DFT results

Task: estimate the LDA result for a two-dimensional (2D) nanosheet of Mo$_3$S$_4$Se$_2$ (remark: without LO-TO splitting).
Answer: highest Γ-point phonon frequency 458 cm⁻¹

Task: estimate the r²SCAN result for a two-dimensional (2D) nanosheet of GeSb$_2$Te$_4$ (remark: doubtful).
Answer: E$_{vac}$ − E$_{CBM}$ 4.60 eV

Q: What does PBE give for rhombohedral Ga$_2$InO$_6$Y (R3, #146) (lattice parameters set to ScInGa$_2$O$_6$ values)?
A: The average distance from each atom to its closest neighbor is 1.988 Å and the mean Y-site bond distance (CN = 6) is 2.256 Å.

Q: What does PET-OMat-S (machine-learned potential) give for trigonal Hg$_2$SSe (P3m1, #156) (-1% uniaxial strain parallel to [0001])?
A: The softest optical mode frequency at q = 0 (negative if unstable) is 23.50 cm⁻¹.

Q: What does SevenNet-0 (machine-learned potential) give for hexagonal Co$_3$GeHf$_3$Si$_2$ (P-62m, #189)?
A: The softest optical mode frequency at q = 0 (negative if unstable) is 89.43 cm⁻¹.

Task: estimate the r²SCAN result for L12-ordered Fe$_3$Pt.
Answer: DOS within ~0.2 eV of E$_F$ 0.959 states/eV per atom, ⟨v$_F$⟩ 3.065 10⁵ m/s, spin polarization near E$_F$ -79.45 % and largest local spin magnetic moment μ$_{spin}$ 3.051 μB
Measurements on it find an ordered moment of 2.7 μB (ordered fcc, for Fe).

Task: estimate the PBEsol result for rhombohedral AlPt (R-3m, #166).
Answer: V/N 14.7 Å³/atom

Q: What does PBE give for rhombohedral GaN$_2$Sc (R-3m, #166)?
A: The unit-cell edge length a is 3.142 Å, the lattice constant c is 14.95 Å, the volumetric mass density is 5.562 g/cm3, the average distance from each atom to its closest neighbor is 2.188 Å, the minimum first-shell distance around Sc is 2.226 Å and the largest Sc–ligand distance in the first coordination shell is 2.226 Å.

Task: estimate the PBEsol result for monoclinic Cu$_2$InO$_4$Y (C2/m, #12) (lattice parameters set to ScCu$_2$InO$_4$ values) (remark: doubtful).
Answer: reciprocal of the direction-averaged inverse hole effective mass 3.123 m_0

Task: estimate the LDA result for trigonal Ga<sub>4</sub>Te<sub>2</sub>SeS (P3m1).
Answer: Voigt–Reuss–Hill shear modulus 16.81 GPa, Young's modulus E in the Hill approximation 42.68 GPa, elastic tensor component C$_{11}$ 88.48 GPa, elastic tensor component C$_{12}$ 26.52 GPa and elastic tensor component C$_{13}$ 15.17 GPa

Q: What does r²SCAN give for orthorhombic Ge$_2$Si$_2$TaTi (F222, #22) (uniaxial strain ∥ [100]: -2.25%, transverse dimensions constant)?
A: The average distance from each atom to its closest neighbor is 2.558 Å, the minimum first-shell distance around Si is 2.537 Å and the largest Si–ligand distance in the first coordination shell is 3.313 Å.

Task: estimate the PBE result for tetragonal MoNTa (P4/nmm, #129).
Answer: V/N 12.5 Å³/atom
As measured, it has a volume of 12.34 Å³/atom (diffraction).

Q: What does PBE give for Ta3Mo3ZnGe (R3)?
A: The V/N is 16.2 Å³/atom.

Q: What does PBE give for rhombohedral B$_6$InSb$_7$ (R3m, #160)?
A: The V/N is 20.9 Å³/atom.

Q: What does SevenNet-0 (machine-learned potential) give for orthorhombic AsGaInSb (I2$_1$2$_1$2$_1$, #24)?
A: The Debye temperature from elastic constants is 189.0 K.

Task: estimate the SevenNet-0 (machine-learned potential) result for Ba2PbSnO6 (P4/mmm).
Answer: V/N 15.6 Å³/atom